Calculated properties

Crystal	Space group	Case	Functional	Remark	Top optical phonon [cm-1]	experimental value
ZrTiNb2N4	#119	-	PET-MAD-S 1.6 (machine-learned potential)	without LO-TO splitting	554	-
ε-iron monosilicide	#198	at 4.5 GPa	PBEsol	without LO-TO splitting	494	FeSi (cubic B20, P213) at ambient pressure: highest zone-centre phonon 454 cm⁻¹ (single crystal, 4 K, far-infrared reflectivity)
MoAl3	#221	-	PBEsol	without LO-TO splitting	352	-
defect chalcopyrite cadmium selenogallate	-	-	PET-OMAD-S (machine-learned potential)	without LO-TO splitting	249	highest zone-centre phonon 257 cm⁻¹ (single crystal, room-temperature Raman)
AlB2-type yttrium diboride	-	-	MACE-MPA-0 (machine-learned potential)	without LO-TO splitting	597	-
hexagonal magnesium diboride	-	-1.6% biaxial strain in the (11-20) plane	PBEsol	without LO-TO splitting	707	-
zinc-blende beryllium selenide	-	at 12 GPa	PET-OMAD-S (machine-learned potential)	without LO-TO splitting	604	BeSe (F-43m): highest zone-centre phonon 501 cm⁻¹ (film, Raman scattering)
CdZnS2	#115	at 1 GPa	PBEsol	without LO-TO splitting	312	-
hcp Ag	P63/mmc	-	EAM (force field)	without LO-TO splitting	172	-
hcp Re	P63/mmc	-3% biaxial strain in the (10-10) plane	PET-MAD-S 1.6 (machine-learned potential)	without LO-TO splitting	150	-
NiCuRu	#156	-	r2SCAN	without LO-TO splitting	273	-
WIr2Al	#123	-	r2SCAN	without LO-TO splitting	372	-
NbO (niobium(II) oxide)	#221	-	PBEsol	without LO-TO splitting	509	-
L12 scandium trialuminide	-	-	PBEsol	without LO-TO splitting	339	-
InAl2P3	#119	-	PBEsol	without LO-TO splitting	428	-
LaAgSb2	#129	at 4 GPa	PET-OMAD-S (machine-learned potential)	without LO-TO splitting	168	LaAgSb2 (P4/nmm) at ambient pressure: highest zone-centre phonon 151 cm⁻¹ (single crystal, 295 K, Raman)
rutile tin(IV) oxide	-	-0.5% uniaxial strain along [001]	AM05	without LO-TO splitting	719	unstrained SnO2 (rutile (cassiterite), P42/mnm): highest zone-centre phonon 773 cm⁻¹ (Raman)
Zr2RuC	#194	-	r2SCAN	without LO-TO splitting	511	-
TiMo3Al2C2	#156	-	r2SCAN	without LO-TO splitting	675	-
ZnO	F-43m	+2.4% biaxial strain in the (001) plane, other dimensions held	PBEsol	without LO-TO splitting	349	unstrained ZnO (P63mc): highest zone-centre phonon 551.7 cm⁻¹ (single crystal, 10 K, inelastic neutron scattering)
PtCuAl	P3m1	-	PBEsol	without LO-TO splitting	349	-
cubic antiperovskite MgCNi3	-	+2% biaxial strain in the (001) plane, other dimensions held	PET-MAD-S 1.6 (machine-learned potential)	without LO-TO splitting	604	-
fluorite-type nickel disilicide	-	at 2 GPa	LDA	without LO-TO splitting	341	-
PbZnS2	#115	-	PBE	without LO-TO splitting	274	-
rock-salt strontium monoselenide	-	-2.4% biaxial strain in the (001) plane	PBEsol	without LO-TO splitting	162	unstrained SrSe (Fm-3m): zone-centre TO phonon 141 cm⁻¹
LuPd2Si2	#139	-	PBEsol	without LO-TO splitting	486	-
dolomite CaMgC2O6	#148	-	PBEsol	without LO-TO splitting	1442	highest zone-centre phonon 1441 cm⁻¹ (295 K, Raman)
WRe	#221	-	PBEsol	without LO-TO splitting	93	-
Mg2SiO4	Fd-3m	+0.8% biaxial strain in the (001) plane	PBEsol	without LO-TO splitting	801	unstrained Mg2SiO4 (spinel, Fd-3m): highest zone-centre phonon 837 cm⁻¹ (powder, micro-Raman)
WGeC2	#115	-	PBEsol	without LO-TO splitting	667	-
zinc-blende ZnS	-	+1% uniaxial strain along [111]	PBEsol	without LO-TO splitting	279	unstrained ZnS (F-43m): highest zone-centre phonon 276.9 cm⁻¹ (inelastic neutron scattering at room temperature)
TaW3	#221	-	MACE-MPA-0 (machine-learned potential)	without LO-TO splitting	151	-